Calculated properties

[HSE] orthorhombic AsGa3PSb (C2221): calculated minimum direct energy gap = 1.326 eV, harmonic mean of the directional hole effective masses = 0.174 m₀
[r2SCAN+D3(BJ)] monoclinic As2PSc6Se3 (C2/m), +2.4% [100] uniaxial strain, lateral dimensions fixed: near-Fermi-level density of states (DOS, window half-width ≈ 0.4 eV) = 0.404 states/eV per atom, energy difference ΔE with respect to the unstrained lattice = 6.441 meV atom⁻¹, σ_uniaxial (tensile > 0) = 4.236 GPa
[DFT-LDA] tetragonal CuIr (P4/nmm): min. optical phonon freq. at Γ (imag. as negative) = 125.5 1/cm
[optB86b-vdW] rhombohedral N6Ta3TiZr2 (R32): calculated band gap = 0.00 eV
[HISS+SOC] Cs3Rb5S4 (Pm): calculated band gap = 3.33 eV
[PBEsol+SOC] tetragonal Cu4Ti3 (I4/mmm): calculated band gap = 0.00 eV
[GGA-PBEsol] BaPd2P2 (P4/mmm): out-of-plane (c-axis) ρλ product = 38.58 10⁻¹⁶ Ω m²
[GGA-PBEsol] TaWN2 (P-6) (remark: doubtful): electrical resistivity at 300 K = 96.0 μΩ-cm
[HSE] tetragonal Ir2SiZn (P4/mmm) (remark: without LO-TO splitting): highest optical phonon frequency at Γ = 427 1/cm
[PET-OMat-S (machine-learned potential)] trigonal AgAu2InPd (P3m1): cell volume per atom = 20.2 Å³ per atom
[HISS] TiTa2Nb3 (P4/mmm): min. optical phonon freq. at Γ (imag. as negative) = 50.31 1/cm
[r²SCAN] orthorhombic BCCo4Sc2Si2 (Amm2): near-Fermi-level density of states (DOS, window half-width ≈ 0.2 eV) = 0.378 states/eV per atom
[MGGAC] rhombohedral Ca2OS (R-3m): harmonic mean of the directional hole effective masses = 0.678 m₀
[HSE] rhombohedral Cl6CoSn (R-3): net magnetization = 0.38 μ_B/atom
[EV93] NaBaAlH6 (F-43m) (remark: doubtful): electron band mass = 0.47 m₀
[r2SCAN+D3(BJ)] tetragonal TeZr (P4/nmm), (001)-plane biaxial strain: +2.4% (remark: doubtful): cell parameter along the c axis = 6.878 angstrom
[PET-OMAD-S (machine-learned potential)] rhombohedral AgCl6Ta (R-3), at p = 0.5 GPa (remark: without LO-TO splitting): highest optical phonon frequency at Γ = 368 1/cm
[HSE] tetragonal Al4P5Sc (I-4): calculated band gap = 2.48 eV
[HISS] Ni4Mg3In5 (P-43m): calculated band gap = 0.00 eV
[r²SCAN] trigonal ordered Cd0.5Zn0.5Se (P3m1): theoretical density = 5.418 g/cm^3, average nearest-neighbor distance = 2.527 angstrom, unit-cell parameter a = 4.152 angstrom, cell parameter along the c axis = 20.68 angstrom, avg. NN distance at the Se site (4 neighbors) = 2.560 angstrom
[HSE] monoclinic AlAs4BGaIn (Pm), lattice fixed to that of InGaBAlP4: calculated band gap = 0.74 eV
[r²SCAN] hexagonal FLaTe (P-6m2): formation energy per atom = -3.09 eV atom⁻¹
[GGA-PBEsol] Sc3HfCu2 (P4/mmm): formation energy per atom = -0.16 eV atom⁻¹
[r2SCAN+D3(BJ)-ATM] cubic InP (F-43m), uniaxial strain ε = +0.8% along [110]: calculated band gap = 1.04 eV [lab value: unstrained InP (zincblende, F-43m): band gap = 1.34 eV (300 K, direct)]
[HSE] monoclinic NbO4Y (P2/c): calculated minimum direct energy gap = 5.327 eV [lab value: NbO4Y (C2/c): optical gap = 4.4 eV (at an unstated temperature, from Tauc plots of transmittance, on a single crystal)]
[HSE] tetragonal C2Sr, (001)-plane biaxial strain: -3%: unit-cell parameter a = 3.988 angstrom, cell parameter along the c axis = 6.833 angstrom, theoretical density = 3.413 g/cm^3, average nearest-neighbor distance = 1.764 angstrom, shortest C–neighbor distance in the first coordination shell = 1.251 angstrom, distance from C to its farthest first-shell neighbor = 1.251 angstrom [lab value: unstrained C2Sr (CaC2 type, I4/mmm): a = 4.12, c = 6.72 Å; unstrained C2Sr (I4/mmm): density = 3.26 g/cm³ (X-ray density)]
[GGA-PBEsol] trigonal AlGeO3 (P-31m) (remark: without LO-TO splitting): highest optical phonon frequency at Γ = 791 1/cm
[HSE] cubic ordered Sn0.625Si0.375 (P-43m) (remark: doubtful: it includes the strain energy of another functional's geometry): formation energy per atom = 0.14 eV atom⁻¹
[DFT-LDA] CdAlAsSe (R3m): cell volume per atom = 24.4 Å³ per atom
[r²SCAN] tetragonal GaMgPd4Zn2 (P4/mmm): unit-cell parameter a = 4.094 angstrom, cell parameter along the c axis = 6.894 angstrom, theoretical density = 9.346 g/cm^3, average nearest-neighbor distance = 2.653 angstrom
[GGA-PBEsol] monoclinic K2S4SnTh (P2/m): calculated band gap = 1.29 eV
[HSE] hexagonal MnSe2 (P63/mmc), lattice fixed to that of VSe2: near-Fermi-level density of states (DOS, window half-width ≈ 0.2 eV) = 0.263 states/eV per atom, spin polarisation of the electronic states near the Fermi level = 100 %, maximum spin magnetic moment on a single atom = 3.777 μB [lab value: unstrained MnSe2 (pyrite, Pa-3): ordered moment = 5 μB (for Mn)]